## MoSe3TeW, nanosheet, +1.5% uniaxial strain in its plane, at right angles to a shortest lattice vector
r²SCAN results
calculated minimum direct band gap: 1.353 eV

## wurtzite CdO in P63mc
HSE06 results
calculated electronic band gap: 1.1 eV
lab value: CdO (Fm-3m): optical gap 2.1 eV (mostly optical values, may exceed electronic gap)

## monoclinic iron nickel selenide Fe3Ni3Se8 in C2/m, monoclinic
MACE-MPA-0 (machine-learned potential) results
bulk modulus K: 63 GPa

## rhombohedral lead cadmium telluride Pb3CdTe4 in R-3m, rhombohedral
GFN1-xTB (tight binding) results
remark: without LO-TO splitting
ω_max(Γ): 162 cm-1

## PtP2SnSe6 in C2, +1% uniaxial strain along [001]
rev-vdW-DF2 results
d_max from Sn to its first coordination shell: 3.270 angstrom
mean ε_trans: -0.139 %

## hexagonal boron nitride in P-6m2, hexagonal, -1% biaxial strain in the (0001) plane
r²SCAN+rVV10 results
cell volume per atom: 9 Å³/atom
lab value: unstrained BN (F-43m): volume 5.91 Å³/atom (diffraction)

## rock-salt ZnO in Fm-3m
rev-vdW-DF2 results
GH: 66.65 GPa
E_VRH: 177.4 GPa
relative energy E_rel (reference: P42/mnm structure): 86.39 meV/atom
Poisson's ratio νH in the Hill approximation: 0.331
isotropic aggregate VP: 6.239 km/s
lab value: ZnO (P63mc): shear modulus 45.6 GPa (polycrystal, 298 K); ZnO (hexagonal, point group 6mm, P63mc): longitudinal speed of sound 6400 m/s (single crystal, extensional mode); ZnO (wurtzite, P63mc): Young's modulus 124 GPa, Poisson's ratio 0.353 (single crystal, average computed from measured stiffnesses)

## hexagonal silver monochloride in P6_3mc, hexagonal
PBEsol results
lattice parameter along the a axis: 4.196 angstrom
c lattice constant: 6.670 angstrom
mass density: 4.679 g/cm3
mean NN distance: 2.542 angstrom
lab value: AgCl (cerargyrite, Fm-3m): density 5.6 g/cm³

## monoclinic manganese iron titanium oxide MnFeTiO5 in Cm, monoclinic
PET-OMat-S (machine-learned potential) results
remark: without LO-TO splitting
ω_max(Γ): 790 cm-1

## BiSbSeTe2, nanosheet, +1% biaxial strain in its plane
PET-MAD-S 1.6 (machine-learned potential) results
strain energy: 1.361 meV/atom
mean in-plane 2D stress (positive = tensile): 0.675 N/m

## TaAsCl, sheet, +3.2% uniaxial strain along a shortest lattice vector
r²SCAN results
remark: doubtful: the cells may differ in a second way, such as a distortion that only some of them made, so their differences needn't come from the stated change
softest optical mode frequency at q = 0 (negative if unstable): 77.29 cm-1

## 1T-titanium(IV) telluride in P-3m1, trigonal, +3% biaxial strain in the (0001) plane, other dimensions held
LDA results
electronic DOS in a window of about ±0.2 eV centered on the Fermi energy: 0.495 states/eV per atom
average band velocity magnitude at EF: 3.927 10⁵ m/s
strain energy: 17.48 meV/atom
mean in-plane stress σ∥ (positive = tensile): 3.505 GPa